Computed values

According to PET-MAD-S 1.6 (machine-learned potential), ordered In0.75Al0.25P0.75Sb0.25 in Aem2, orthorhombic has a cell volume per atom of 26.3 A^3/atom.
At the SevenNet-0 (machine-learned potential) level, zinc-blende GaP in F-43m shows a cell volume per atom of 20.9 A^3/atom. As measured, it has a volume of 20.24 Å³/atom (diffraction).
At the GGA-PBE level, CuAgS2 in P21/c, monoclinic shows a cell volume per atom of 19.7 A^3/atom.
According to PET-OMat-S+D3(BJ) (machine-learned potential), CuCl (copper(I) chloride) in P42/ncm, tetragonal has a cell volume per atom of 20.2 A^3/atom. In the lab, CuCl (P63mc) shows a volume of 21.25 Å³/atom (diffraction).
At the MACE-MPA-0 (machine-learned potential) level, AlTaO4 (aluminum tantalate) in C2/c, monoclinic (remark: doubtful) shows a cell volume per atom of 9.9 A^3/atom. In experiments on AlTaO4 (C2/m), the volume is 11.73 Å³/atom (diffraction).
According to GGA-PBEsol, lonsdaleite germanium has a cell volume per atom of 23.1 A^3/atom. In the lab, Ge (Fd-3m) shows a volume of 22.63 Å³/atom (diffraction).
At the GGA-PBE level, CoNiSi4 in I41/amd shows a cell volume per atom of 13.1 A^3/atom.
At the PET-MAD-S 1.6 (machine-learned potential) level, WS3 (tungsten trisulfide) in Pm-3m, cubic shows a cell volume per atom of 25.3 A^3/atom.
According to GGA-PBEsol, SnSi3 in C2/m has a cell volume per atom of 23.1 A^3/atom.
According to GGA-PBE, corundum-type gallium(III) oxide has a cell volume per atom of 10.1 A^3/atom. Experiment gives Ga2O3 (C2/m) a volume of 10.44 Å³/atom (273 K, diffraction).
According to SCAN, anhydrite-type NaO4Cl has a cell volume per atom of 12.7 A^3/atom. In the lab, it shows a volume of 13.58 Å³/atom (diffraction).
At the SevenNet-0 (machine-learned potential) level, CsHF2 (cesium hydrogen difluoride) in I4/mcm, tetragonal shows a cell volume per atom of 19.3 A^3/atom.
At the PBE+D3(BJ) level, In2GaSe2S in Cm shows a cell volume per atom of 26.8 A^3/atom.
At the GGA-PBE level, SnBi2GeO7 in Imma, orthorhombic shows a cell volume per atom of 13.2 A^3/atom.
According to GGA-PBE, NbTaLiAgO6 in R3, rhombohedral has a cell volume per atom of 12.0 A^3/atom.
At the GFN1-xTB (tight binding) level, Al3InAs4 in P-43m shows a cell volume per atom of 22.6 A^3/atom.